Zr3SnN [Pm-3m]
functional: r2SCAN
volume: 18 A^3/atom

Ag2CuO12P4 [C2/c]
functional: r²SCAN+U
G-modulus: 23 GPa
elastic modulus: 60 GPa

AuBaZn [P63/mmc]
functional: G0W0@r²SCAN
τe at 2 eV (G₀W₀): 3.0 fs
mean free path for inelastic scattering of 2 eV electrons at the G0W0 level: 1.9 nm
mean free path for inelastic scattering of 5 eV electrons at the G0W0 level: 0.73 nm
G0W0 hole lifetime at 2 eV: 3.5 fs
inelastic scattering length of holes at 2 eV in the G0W0 approximation: 2.9 nm

CoGa2S4 [I-4]
functional: HSE06
calculated VBM–CBM gap: 3.0 eV

La4O4SeS2 [Amm2]
functional: r2SCAN
volume: 21 A^3/atom

Hf6NO [R-3]
functional: r²SCAN+rVV10
E_form: -1.3 eV atom⁻¹

NdCu4Hg [F-43m]
functional: r²SCAN, with independent particles
extinction coefficient k of the film at 365 nm: 2.59
Re(ñ) of the film at 365 nm: 1.78

CuMnO2 [C2/m], gap: HSE06, wavelength: 589, thickness: 50
functional: r²SCAN+U with independent particles and HSE06's gap, at long wavelengths
independent-particle refractive index in the long-wavelength limit: 2.40
long-wavelength birefringence in the independent-particle approximation: 0.419

H4PdPr [Cmcm]
functional: Boltzmann equation in r²SCAN
mean relative spectral width of the phonon modes at 300 K from Boltzmann transport theory at the r²SCAN level: 9.90 %

N2Nb3 [Immm], temperature: 60
functional: Boltzmann equation in the hybrid HSE06
phonon ⟨Γ/ω⟩ at 60 K (HSE06, BTE): 0.04 %
ratio of coherences' conductivity κC to total lattice thermal conductivity at 60 K (Boltzmann equation, HSE06): 0.00 %

SrGe2 [P-3m1]
functional: r²SCAN, harmonic
lowest zone-centre optical mode frequency calculated with r2SCAN (negative if imaginary): 118 cm⁻¹
maximum Γ-point phonon frequency ω_max (r²SCAN, no non-analytic term correction): 224 cm⁻¹
lowest cell-doubling phonon frequency (r2SCAN, negative if imaginary): 56 cm⁻¹
frequency of the leading phonon instability in r²SCAN (negative, 0 if no mode is unstable): 0 cm⁻¹
maximum phonon energy ħω_max (r²SCAN): 230 cm⁻¹
average phonon frequency ⟨ω⟩ calculated with r2SCAN: 138 cm⁻¹

CuZn2InSe4 [I-42m]
functional: r2SCAN
magnetization M: 0.0 μ_B/atom

Mg3MnS4 [P-43m]
functional: r²SCAN, with HSE06's ε∞
highest zone-centre phonon wavenumber with the longitudinal-optical (LO) correction: 420 cm⁻¹

scheelite F4LiY
functional: r2SCAN
r2SCAN-calculated ε_inf: 2.24

NbO4Ti [I41md]
functional: r²SCAN+U
remark: with a line 99% as strong at 284 cm⁻¹
frequency of the most intense IR-active mode: 78 cm⁻¹

Ge2Te3 [P-3m1], (01-12) facet
functional: r²SCAN+rVV10
vacuum work function: 4.8 eV

As4Be2SiSn [I-4]
functional: r2SCAN
largest principal value of the r2SCAN BTE lattice thermal conductivity tensor at 300 K: 37.08 W/(m K)

MgFe(CO3)2 [R-3]
functional: r²SCAN+U
remark: the magnetic order is undecided
maximum atomic magnetic moment μ_max: 3.51 Bohr magnetons
saturation magnetization: 0.00 T
energy change from FM to the most stable non-FM ordering: 0.0 meV per magnetic atom

CdMg4Se5 [Cmc21]
functional: r²SCAN+rVV10
G-modulus: 16 GPa
elastic modulus: 44 GPa

N5Sc4Ti [I4/mmm]
functional: anisotropic Eliashberg theory in PBEsol
anisotropic Eliashberg Tc: 8.1 K

Cu2Ge2LiY [P-3m1]
functional: linear response in r²SCAN
λe-ph: 0.39

Sm3Hg8 [R-3m]
functional: r²SCAN+rVV10
volume: 24 A^3/atom

NaCuO2 [C2/m], temperature: 300
functional: r²SCAN+U
lattice thermal conductivity along the c axis at 300 K (BTE, r2SCAN+U): 7.47 W/(m K)

As4TeTh5 [R-3m], spin-orbit: if heavy
functional: the bands' velocities (r²SCAN, with PBEsol's spin-orbit correction)
ħω_p (r²SCAN): 3.55 eV

AlCa3Zn [Cmcm], (010) facet
functional: r²SCAN+rVV10
remark: perhaps lowered by a distortion
surface energy γ: 0.6 J m-2

B4 MgSe
functional: AMSET without the carriers' screening of phonons (r²SCAN's bands fitted to HSE06's, with spin-orbit coupling)
POP share of the total electron scattering rate at 600 K (pure crystal): 94 %
thermoelectric power factor (PF) anisotropy ratio, best/worst axis, with electron doping optimised for the best axis (AMSET, T = 600 K): 1.1
maximum n-type power factor along the best axis at 600 K (AMSET): 3.1 μW/(cm K²)
electrical conductivity σ calculated with AMSET for 10¹⁹ cm⁻³ electron doping at 600 K: 72 S/cm
electron mobility at n = 10¹⁹ cm⁻³ and 600 K (AMSET): 45 cm² V⁻¹ s⁻¹

Be2GeSiAs4 [I-4]
functional: r2SCAN
E_form: -0.3 eV atom⁻¹

AlFe3Mn4 [Immm]
functional: r2SCAN
volume: 13 A^3/atom

HfS2 [P-3m1]
functional: DD-RSH-CAM with spin-orbit coupling
calculated VBM–CBM gap: 2.3 eV
observed: band gap 2.06 eV (20 K, transmittance and thermoreflectance)

CGeZr3 [Cmcm], (001) facet
functional: r2SCAN
surface energy γ: 2.1 J m-2

SSc2Se [P63/mmc]
functional: r2SCAN
E_form: -2.0 eV atom⁻¹

RuTb4Te [Pnma]
functional: r2SCAN
crystallographic density Dx: 9.05 g/cc
E_compound − E_competing phases: 11 meV atom⁻¹
DOS(EF): 0.69 per eV per atom